First-principles data

r²SCAN+SOC gives ordered Mo0.5W0.5Ge2 (Cmmm) a density of states within about 0.2 eV of the Fermi energy of 0.185 states/eV per atom.

PBEsol+D3 predicts that AgAuS2 (C2/m) (+2% uniaxial strain along [100], other dimensions held) has a density of states within about 0.2 eV of the Fermi energy of 0.125 states/eV per atom.

LDA predicts that Ir1 Mg1 Pb1 Sc1 (F-43m) has a density of states within about 0.2 eV of the Fermi energy of 0.134 states/eV per atom.

r2SCAN gives ordered Rb0.5Cs0.5O3 (Cmmm) a density of states within about 0.2 eV of the Fermi energy of 1.531 states/eV per atom.

HSE06 gives C2 Si1 Zr1 (Pmn21) a density of states within about 0.2 eV of the Fermi energy of 0.122 states/eV per atom.

optB88-vdW predicts that CaHf2Pt3 (P4/mmm) has a density of states within about 0.2 eV of the Fermi energy of 0.595 states/eV per atom.

AM05 gives Au2 Ge1 S1 Se2 (Imm2) a density of states within about 0.2 eV of the Fermi energy of 0.396 states/eV per atom.

MS-B86bl predicts that zinc-blende CuO has a density of states within about 0.2 eV of the Fermi energy of 1.202 states/eV per atom and a Fermi velocity averaged over the Fermi surface of 2.780 10⁵ m/s.

optB88-vdW predicts that Al2 Rh1 Sr1 Zn1 (I4mm) has a density of states within about 0.2 eV of the Fermi energy of 0.540 states/eV per atom.

PBEsol gives Al1 Ga2 Ti1 (I4/mmm) a density of states within about 0.2 eV of the Fermi energy of 0.405 states/eV per atom, a Fermi velocity averaged over the Fermi surface of 4.890 10⁵ m/s, a Voigt–Reuss–Hill shear modulus of 86.76 GPa, an isotropic Young's modulus in the Voigt–Reuss–Hill (VRH) scheme of 207.0 GPa, an elastic modulus C11 of 210.3 GPa and an elastic modulus C12 of 80.06 GPa.

MS-B86bl gives Hf1 N2 Zr2 (Immm) a density of states within about 0.2 eV of the Fermi energy of 0.505 states/eV per atom.

optB88-vdW gives La2Co4ZnGe3 (P-4m2) a density of states within about 0.2 eV of the Fermi energy of 0.968 states/eV per atom.

MS2 gives Hf1 Rh2 Sc1 (Fm-3m) a density of states within about 0.2 eV of the Fermi energy of 0.780 states/eV per atom and a Fermi velocity averaged over the Fermi surface of 4.597 10⁵ m/s.

LDA predicts that SrAu2GaSn (I-4m2) has a density of states within about 0.2 eV of the Fermi energy of 0.426 states/eV per atom.

LDA gives Hg1 O1 (P63mc) (lattice parameters set to CdO values) a density of states within about 0.2 eV of the Fermi energy of 0.090 states/eV per atom.

HSE06 predicts that Al1 Ca1 Ni3 Zn1 (P2/m) has a density of states within about 0.2 eV of the Fermi energy of 0.382 states/eV per atom, a Voigt–Reuss–Hill shear modulus of 51.16 GPa, an isotropic Young's modulus in the Voigt–Reuss–Hill (VRH) scheme of 131.8 GPa, a νH of 0.288, a polycrystalline longitudinal elastic wave velocity vl of 5.491 km s⁻¹ and a shear sound speed (polycrystalline) of 2.994 km s⁻¹.

WC predicts that Ag1 Cd1 (I41/amd) has a density of states within about 0.2 eV of the Fermi energy of 0.275 states/eV per atom.

r2SCAN gives Al1 Ni1 Ru1 Ti1 (F-43m) a density of states within about 0.2 eV of the Fermi energy of 0.720 states/eV per atom, a Fermi velocity averaged over the Fermi surface of 3.359 10⁵ m/s, a ħω_p (directional average) of 4.288 eV and an orientationally averaged ρλ figure of merit of 9.752 10⁻¹⁶ Ω m².

r²SCAN+D3(BJ)-ATM gives N1 Zn1 Zr2 (R-3m) a density of states within about 0.2 eV of the Fermi energy of 0.465 states/eV per atom and a Fermi velocity averaged over the Fermi surface of 3.988 10⁵ m/s.

HSE06 gives Al2 Mg1 Si2 (P-3m1) a density of states within about 0.2 eV of the Fermi energy of 0.082 states/eV per atom.

PBEsol gives Mg1 Nb2 Ni3 (P4/mmm) ((001) biaxial strain, ε = -1.6%) a density of states within about 0.2 eV of the Fermi energy of 0.649 states/eV per atom, a strain energy Es of 5.025 meV atom⁻¹ and an average in-plane stress (tensile positive) of -3.864 GPa.

r2SCAN gives Cu1 Rh1 Te4 (P2/m) (uniaxial strain ∥ [100]: +1.6%) a density of states within about 0.2 eV of the Fermi energy of 0.286 states/eV per atom, a strain energy Es of 0.915 meV atom⁻¹ and a σ (uniaxial, tension positive) of 0.765 GPa.

r2SCAN gives ordered Cd0.4Zn0.6 (P-3m1) (lattice parameters set to Au2Zn3 values) a density of states within about 0.2 eV of the Fermi energy of 0.232 states/eV per atom.

HSE06 gives ordered TaSi0.5Ge0.5 (Amm2) a density of states within about 0.2 eV of the Fermi energy of 0.465 states/eV per atom.

HSE06 gives As2 Cr3 O2 Sr2 (I-4m2) (4 GPa) a density of states within about 0.2 eV of the Fermi energy of 0.199 states/eV per atom, a degree of spin polarisation around EF of 4.87 % and a largest local spin magnetic moment μ_spin of 3.644 μ_B. As measured, As2 Cr3 O2 Sr2 (I4/mmm) at ambient pressure has an ordered moment of 2.68 μB (for Cr, neutron powder diffraction).

r2SCAN predicts that Hf1 In1 Ti1 Zn1 (P4mm) (+2.4% (001) biaxial strain, out-of-plane dimension fixed) has a density of states within about 0.2 eV of the Fermi energy of 0.986 states/eV per atom, a Fermi velocity averaged over the Fermi surface of 2.525 10⁵ m/s, a strain energy Es of 15.10 meV atom⁻¹ and an average in-plane stress (tensile positive) of 5.127 GPa.

LDA gives Pt1 Sc1 Zn1 (P-62m) a density of states within about 0.2 eV of the Fermi energy of 0.763 states/eV per atom.

PBEsol predicts that Zn3Si5 (R-3m) has a density of states within about 0.2 eV of the Fermi energy of 0.347 states/eV per atom, an elastic modulus C11 of 97.29 GPa, an elastic modulus C12 of 68.05 GPa, an elastic modulus C13 of 81.59 GPa, an elastic modulus C33 of 163.4 GPa and an elastic modulus C44 of 46.88 GPa.

vdW-DF-cx predicts that Al1 La3 O1 (P4/mmm) has a density of states within about 0.2 eV of the Fermi energy of 0.962 states/eV per atom.

PBEsol predicts that ordered In0.75Ga0.25Bi (P-43m) has a density of states within about 0.2 eV of the Fermi energy of 0.112 states/eV per atom.

HSE06 predicts that ordered In0.5Ga0.5 (Fd-3m) has a density of states within about 0.2 eV of the Fermi energy of 0.350 states/eV per atom.

WC gives Ca3AuAl3Si2 (P-62m) (remark: doubtful) a density of states within about 0.2 eV of the Fermi energy of 0.214 states/eV per atom.